Within DFT (PBEsol), ZrNbC (P-62m) (on the lattice of ZrWC) is found to have a density of states N(E) averaged over approximately E_F ± 0.2 eV of 0.807 states/eV per atom.
hexagonal Mo₂VC (P6₃/mmc) was studied in DFT (PBEsol), where its density of states N(E) averaged over approximately E_F ± 0.2 eV equals 0.776 states/eV per atom, its degree of spin polarisation around E_F equals 1.04 % and its maximum atom-resolved spin moment equals 0.662 Bohr magnetons.
Within DFT-LDA, tetragonal SrAg₂GaGe (I4mm) is found to have a formation energy of -0.41 eV atom⁻¹.
Within PET-OMAD-S (machine-learned potential), tetragonal AlPSe₄ (I4̄) is found to have a second-order elastic constant C44 of 22.64 GPa, a Poisson's ratio (Hill) of 0.240, a polycrystalline longitudinal sound velocity of 2.949 km/s, a v_t (polycrystal) of 1.724 km/s and a Debye temperature Θ_D from the average sound velocity of 193.8 K.
orthorhombic Hf₂SSeTe₂ (Imm2) was studied in DFT (PBEsol), where its V/N equals 27.4 A^3/atom.
Within DFT (PBEsol), TiSiO4 (I-4) is found to have a G_VRH of 25.97 GPa, a Hill Young's modulus E_H of 72.04 GPa, a second-order elastic constant C11 of 145.5 GPa, a second-order elastic constant C12 of 76.76 GPa and a second-order elastic constant C13 of 95.10 GPa.
monoclinic NiC₂N₂SeS (Cm) was studied in HSE06 hybrid DFT, where its calculated E_gap equals 2.35 eV.
tetragonal Co₂Pt₈ZnCd (I4/mmm) was studied in AM05, where its magnetic moment per atom equals 0.45 μB per atom.
Within DFT (PBEsol), orthorhombic TaNi₂Cu (Pmmm) is found to have a lowest q = 0 optical phonon frequency ν_opt (minus sign if imaginary) of 109.5 cm⁻¹.
hexagonal CsY₂TlTe₄ (P6̄m2) was studied in rVV10+SOC, where its incompressibility equals 32 GPa.
monoclinic Zr₈AgAuIn₂ (C2/m) was studied in r2SCAN meta-GGA, where its formation energy equals -0.26 eV atom⁻¹.
Within PET-OMAD-S (machine-learned potential), Sc4PSe3 (Pm-3m) (+2% biaxial strain in the (111) plane) is found to have a V/N of 19.6 A^3/atom.
Within HSE06 hybrid DFT, trigonal MgLaPt₂P₂ (P3̄m1) (using the MgLaNi₂P₂ cell parameters) is found to have a lowest q = 0 optical phonon frequency ν_opt (minus sign if imaginary) of 84.00 cm⁻¹.
tetragonal RuCo₃Al₄ (P4/mmm) was studied in MACE-MPA-0 (machine-learned potential), where its formation energy equals -0.61 eV atom⁻¹.
Within N12, rhombohedral BaRuAs₂ (R3̄m) (remark: doubtful) is found to have a Fermi velocity averaged over the Fermi surface of 3.003 10⁵ m/s.
AlB2-type TaB2 (P6/mmm) (+2.4% biaxial strain in the (10-10) plane) was studied in vdW-DF-cx, where its V/N equals 9.5 A^3/atom. As measured, unstrained TaB2 (P6/mmm) has a volume of 8.90 Å³/atom (diffraction).
Within HSE06 hybrid DFT, orthorhombic TaW₃ (Immm) ((001) plane strained biaxially by -1%) is found to have a lowest q = 0 optical phonon frequency ν_opt (minus sign if imaginary) of 149.3 cm⁻¹.
monoclinic Ca₂CN₂Cl₂ (C2/m) was studied in N12, where its electron effective mass equals 1.52 mₑ.
trigonal Ni₃Co₄Ge₂ (P3̄m1) was studied in PBEsol+DMFT, where its calculated E_gap equals 0.00 eV.
rhombohedral Sc₆TeSe₁₂ (R3̄) was studied in r2SCAN meta-GGA, where its formation energy equals -1.40 eV atom⁻¹.
orthorhombic BAlAs₂ (Pmm2) ((001)-plane biaxial strain: +3%, cell clamped out of plane) was studied in PET-OMat-S+D3(BJ) (machine-learned potential) (remark: without LO-TO splitting), where its top zone-centre optical mode equals 595 cm⁻¹.
trigonal WNbCSn (P3̄m1) was studied in HSE06 hybrid DFT (remark: doubtful: it includes the strain energy of another functional's geometry), where its formation energy equals -0.11 eV atom⁻¹.
Within DFT (PBEsol), CrIr3 (Pm-3m) (-1.5% biaxial strain in the (110) plane) (remark: without LO-TO splitting) is found to have a top zone-centre optical mode of 207 cm⁻¹.
Within PET-OMAD-S (machine-learned potential), rhombohedral ScZnAlO₄ (R3m) is found to have a G_VRH of 66.70 GPa, a Hill Young's modulus E_H of 178.1 GPa, a second-order elastic constant C11 of 274.7 GPa, a second-order elastic constant C12 of 137.7 GPa, a second-order elastic constant C13 of 125.5 GPa and a second-order elastic constant C33 of 294.4 GPa.
tetragonal Ga₃BN₂P₂ (P4̄m2) was studied in vdW-DF-cx, where its electron effective mass equals 0.16 mₑ.
Within PET-OMAD-S (machine-learned potential), orthorhombic YSc₂InN₄ (Cmmm) ((001) plane strained biaxially by +0.5%) (remark: without LO-TO splitting) is found to have a top zone-centre optical mode of 618 cm⁻¹.
Within PBEsol+DMFT, cubic CoPd₇ (Fm3̄m) is found to have a largest persistent d-electron local moment in the paramagnet of 1.942 Bohr magnetons and a maximum instantaneous local moment of a d shell of 2.014 Bohr magnetons.
tetragonal TaPt (P4/nmm) ((100) plane strained biaxially by -1.5%) was studied in PET-OMat-S (machine-learned potential), where its V/N equals 16.8 A^3/atom.
orthorhombic Ba₄S₃Te (Pmmm) was studied in DFT (PBEsol), where its formation energy equals -2.02 eV atom⁻¹.
Within optB88-vdW, hexagonal ScV₂B₆ (P6/mmm) is found to have a formation energy of -0.78 eV atom⁻¹.
Within SCAN0, Zn2GeTe4 (I-42m) is found to have a calculated minimum direct energy gap of 2.526 eV.
D1a MoNi₄ ((001) plane strained biaxially by +3%) was studied in revTPSS, where its density of states N(E) averaged over approximately E_F ± 0.2 eV equals 0.981 states/eV per atom.